Simulation summary

- ErO(OH) (space group P21/m): DFT (r2SCAN) rms displacement along one axis at 0 K (Er) 0.029 Å, rms displacement along one axis at 0 K (O) 0.056 Å, rms displacement along one axis at 0 K (H) 0.165 Å
- iron ruthenium phosphide FeRuP$_{4}$ (space group P2/m, monoclinic): r2SCAN with spin–orbit coupling (remark: The undoped crystal's own electrons and holes change the coefficient by 10 μV/K or more up to 10¹⁹ per cm³ at 600 K and up to 10²⁰ at 900 K, and the second set's often at heavier doping and lower temperature too. Those values hang on the gap, and on giving electrons and holes the same relaxation time. r2SCAN usually makes a gap too narrow. HSE06 gives these bands a gap of 1.11 eV) undoped Seebeck coefficient with scattering by density of states (300 K) 392 μV/K, undoped Seebeck coefficient with scattering by density of states (600 K) 102 μV/K, undoped Seebeck coefficient with scattering by density of states (900 K) 33 μV/K
- Pr$_{2}$O$_{2}$Se (space group P-3m1, trigonal), evaluated at temperature T = 600 K: DFT (r2SCAN) lattice thermal conductivity (a) 6.8 W/(m K), lattice thermal conductivity (b) 6.8 W/(m K), lattice thermal conductivity (c) 4.8 W/(m K)
- Ga4VO8 (space group C2/m): r2SCAN+U nearest neighbours (Ga–O) 1.82 Å, nearest neighbours (V–O) 1.87 Å
- Ca$_{4}$Al$_{2}$(CO$_{3}$)(OH)$_{12}$·5H$_{2}$O (space group P1, triclinic): DFT (r2SCAN) (remark: signs depend on the cell's orientation) second-harmonic coefficient (d11) 0.42 pm/V, second-harmonic coefficient (d13) -0.25 pm/V, second-harmonic coefficient (d16) 0.18 pm/V, second-harmonic coefficient (d23) -0.08 pm/V, second-harmonic coefficient (d14) 0.07 pm/V, second-harmonic coefficient (d31) -0.05 pm/V
- Ag2SiSe3 (space group P21/c), holes: r2SCAN with spin–orbit coupling (remark: The undoped crystal's own electrons and holes change the coefficient by 10 μV/K or more up to 10¹⁸ per cm³ at 900 K, and the second set's often at heavier doping and lower temperature too. Those values hang on the gap, and on giving electrons and holes the same relaxation time. r2SCAN usually makes a gap too narrow. HSE06 gives these bands a gap of 1.68 eV) highest power factor over relaxation time (300 K) 9.8 ×10¹⁰ W/(m K² s), highest power factor over relaxation time (600 K) 16 ×10¹⁰ W/(m K² s), highest power factor over relaxation time (900 K) 17 ×10¹⁰ W/(m K² s)
- calcium niobium nitride Ca$_{5}$NbN$_{5}$ (space group Cm, monoclinic): DFT (r2SCAN) (remark: signs depend on the cell's orientation) piezoelectric strain coefficient (d31) -1.0 pC/N, piezoelectric strain coefficient (d32) 1.7 pC/N, piezoelectric strain coefficient (d33) -0.8 pC/N, piezoelectric strain coefficient (d35) 6.7 pC/N
- Ca-Rh-Sn compound CaRhSn$_{2}$ (space group Cmcm, orthorhombic): DFT (r2SCAN) resistivity at 300 K (a) 15 μΩ cm, resistivity at 300 K (b) 27 μΩ cm, resistivity at 300 K (c) 21 μΩ cm
- β-NiC$_{2}$O$_{4}$, evaluated at temperature T = 300 K: r2SCAN+U cubic forces at classical thermal displacements percent of harmonic 12, four phonon percent of heat carrying phonons scattering 11, tunnelling percent of conductivity 3
- ZnCoAl4O8 (space group F-43m): r2SCAN+U mean phonon frequency (Zn) 205 cm-1, mean phonon frequency (Co) 233 cm-1, mean phonon frequency (Al) 429 cm-1, mean phonon frequency (O) 522 cm-1
- ordered AgAlTe$_{1.5}$S$_{0.5}$ (space group C2, monoclinic): r2SCAN+rVV10 and r2SCAN (remark: signs depend on the cell's orientation) piezoelectric stress coefficient (e14) -0.06 C/m², piezoelectric stress coefficient (e16) -0.10 C/m², piezoelectric stress coefficient (e21) -0.13 C/m², piezoelectric stress coefficient (e22) 0.03 C/m², piezoelectric stress coefficient (e23) 0.26 C/m², piezoelectric stress coefficient (e25) 0.09 C/m²
- silver scandium tin sulfide AgScSnS$_{4}$ (space group Imma, orthorhombic), electron carriers: HSE06 with spin–orbit coupling Seebeck coefficient at 900 K (doping 1e+18 per cm³) -442 μV/K, Seebeck coefficient at 900 K (doping 1e+19 per cm³) -273 μV/K, Seebeck coefficient at 900 K (doping 1e+20 per cm³) -124 μV/K
- Ca$_{2}$Al$_{2}$SiO$_{7}$ (space group P2$_{1}$, monoclinic): DFT (r2SCAN) largest shear thickness coupling k2 2.2 %, largest clamped film e31f 0.52 C/m², largest harvesting figure 2.9 GPa
- Ba$_{2}$SnSe$_{2}$S$_{2}$ (space group P2$_{1}$/m, monoclinic), p-type carriers: r2SCAN with spin–orbit coupling Seebeck coefficient at 900 K (doping 1e+18 per cm³) 640 μV/K, Seebeck coefficient at 900 K (doping 1e+19 per cm³) 442 μV/K, Seebeck coefficient at 900 K (doping 1e+20 per cm³) 248 μV/K, Seebeck coefficient at 900 K (doping 1e+21 per cm³) 84 μV/K
- TlSmSe2 (space group R-3m): r2SCAN+rVV10 highest phonon frequency 197 cm-1, highest longitudinal phonon frequency at gamma 197 cm-1, mean phonon frequency 100 cm-1, Debye temperature of the mean phonon frequency 192 K, widest phonon gap 0 cm-1, zero point energy 18.6 meV/atom
- beta1-K2UF6: r2SCAN+U and HSE06 largest clamped film e31f 0.39 C/m², largest harvesting figure 2.9 GPa
- 1T-Gd2CCl2 (space group P-3m1): r2SCAN+rVV10 theoretical band gap 1.0 eV; vs measured: band gap 0.39 eV (layered trigonal MXene-type, powder, UV-vis-NIR diffuse reflectance)
- Sr5Nb4O15 (space group P-3c1): DFT (r2SCAN) strongest Raman line 787 cm-1, strongest Raman line percent of area 40, strongest Raman line efficiency 550 ×10⁻⁹ per cm per sr, total Raman efficiency 1400 ×10⁻⁹ per cm per sr, mean electronic permittivity 4.49
- Bi$_{2}$AsS$_{2}$ (space group C2/m, monoclinic), evaluated at temperature T = 600 K: r2SCAN+rVV10 lattice thermal conductivity (a) 0.61 W/(m K), lattice thermal conductivity (b) 1.6 W/(m K), lattice thermal conductivity (c) 0.69 W/(m K)
- Bi$_{2}$Ge$_{3}$S$_{6}$ (space group C2/m, monoclinic): r2SCAN with spin–orbit coupling (remark: The undoped crystal's own electrons and holes change the coefficient by 10 μV/K or more up to 10¹⁸ per cm³ at 300 K, up to 10¹⁹ at 600 K and up to 10²⁰ at 900 K, and the second set's often at heavier doping and lower temperature too. Those values, of which some even have their sign reversed, hang on the gap, and on giving electrons and holes the same relaxation time. r2SCAN usually makes a gap too narrow. HSE06 gives these bands a gap of 0.38 eV) undoped Seebeck coefficient with scattering by density of states (300 K) -57 μV/K, undoped Seebeck coefficient with scattering by density of states (600 K) -104 μV/K, undoped Seebeck coefficient with scattering by density of states (900 K) -92 μV/K
- Th(NO$_{3}$)$_{2}$(OH)$_{2}$·2H$_{2}$O (space group C2/c, monoclinic): r2SCAN+rVV10 rms displacement at 298 K (Th, a) 0.095 Å, rms displacement at 298 K (Th, b) 0.087 Å, rms displacement at 298 K (Th, c) 0.091 Å, rms displacement at 298 K (N, a) 0.100 Å, rms displacement at 298 K (N, b) 0.112 Å, rms displacement at 298 K (N, c) 0.119 Å
- AgGaTeS (space group Cc, monoclinic): r2SCAN and r2SCAN+rVV10 (remark: signs depend on the cell's orientation) electrons' part of the Pockels coefficient (r42) -3.89 pm/V, electrons' part of the Pockels coefficient (r51) 3.50 pm/V, electrons' part of the Pockels coefficient (r23) -3.82 pm/V, electrons' part of the Pockels coefficient (r13) 3.44 pm/V, electrons' part of the Pockels coefficient (r53) 2.19 pm/V, electrons' part of the Pockels coefficient (r31) 2.07 pm/V
- TlNbB$_{2}$O$_{6}$ (space group Pna2$_{1}$, orthorhombic): DFT (r2SCAN) vibrational free energy (50 K) 93 meV/atom, vibrational free energy (100 K) 90 meV/atom, vibrational free energy (200 K) 78 meV/atom, vibrational free energy (298 K) 59 meV/atom, vibrational free energy (600 K) -29 meV/atom, vibrational free energy (1000 K) -196 meV/atom
- hafnium aluminum carbide Hf$_{4}$AlC$_{3}$ (space group P6$_{3}$/mmc, hexagonal): DFT (r2SCAN) rms displacement along one axis at 298 K (Hf) 0.050 Å, rms displacement along one axis at 298 K (Al) 0.105 Å, rms displacement along one axis at 298 K (C) 0.060 Å